Calculated properties

PtGeTe (Pca21, no. 29) by G0W0 with spin-orbit coupling => calculated band gap 0.4 eV
AuCAs (Cmcm, no. 63) by r2SCAN+rVV10 => calculated band gap 0.0 eV
Al2TeS5 (P3m1) by r2SCAN+rVV10 => calculated band gap 1.1 eV
NaFe3Zr2O9 (P-3c1, no. 165) by HSE06 hybrid DFT => calculated band gap 3.0 eV
BeGaAsTe (R3m, no. 160) by HSE06 hybrid DFT => calculated band gap 1.7 eV
LiNbMoB6 (P63/mmc) by r2SCAN meta-GGA => calculated band gap 0.0 eV
Ag2CdO4 (I41/a, no. 88) by HSE06 hybrid DFT => calculated band gap 2.1 eV
NbNi3Se5 (Cm, no. 8) by r2SCAN+rVV10 => calculated band gap 0.0 eV
LiHgPb2 (P4mm, no. 99) by r2SCAN meta-GGA => calculated band gap 0.0 eV
InGaSe2 (R3m, no. 160) by HSE06 hybrid DFT => calculated band gap 1.3 eV
silver orthovanadate (P21212, no. 18) by r2SCAN meta-GGA => calculated band gap 1.5 eV
PbZr3O2 (Immm) by r2SCAN+rVV10 => calculated band gap 0.0 eV
Rb2BeO2 (I4/mmm) by r2SCAN meta-GGA => calculated band gap 3.2 eV
Ge2WSe7 (P2, no. 3) by r2SCAN+rVV10 => calculated band gap 1.2 eV
CuNbO3 (R3c, no. 161) by r2SCANh => calculated band gap 1.6 eV; vs experiment: CuNbO3 (C2/m): band gap 1.89 eV (powder, diffuse reflectance)
thortveitite (Sc2Si2O7) (C2/m) by DD-r2SCANH => calculated band gap 8.1 eV
aluminium arsenate (P-421m, no. 113) by HSE06 hybrid DFT => calculated band gap 3.5 eV
Tl9BiTe6 (I4/m, no. 87) by HSE06 hybrid DFT => calculated band gap 0.8 eV
Ag2InI5 (C2, no. 5) by HSE06 hybrid DFT => calculated band gap 2.3 eV
Cr5Nb2W2O18 (P-421m, no. 113) by r2SCAN+U => calculated band gap 1.2 eV
VNiSb (Pnma, no. 62) by r2SCAN meta-GGA => calculated band gap 0.0 eV
OsSbO5 (P21/c, no. 14) by r2SCAN+rVV10 => calculated band gap 0.0 eV
Sr3RuO5 (C2/c, no. 15) by r2SCAN meta-GGA => calculated band gap 0.4 eV
SnIrS4 (P-1, no. 2) by r2SCAN+rVV10 => calculated band gap 0.5 eV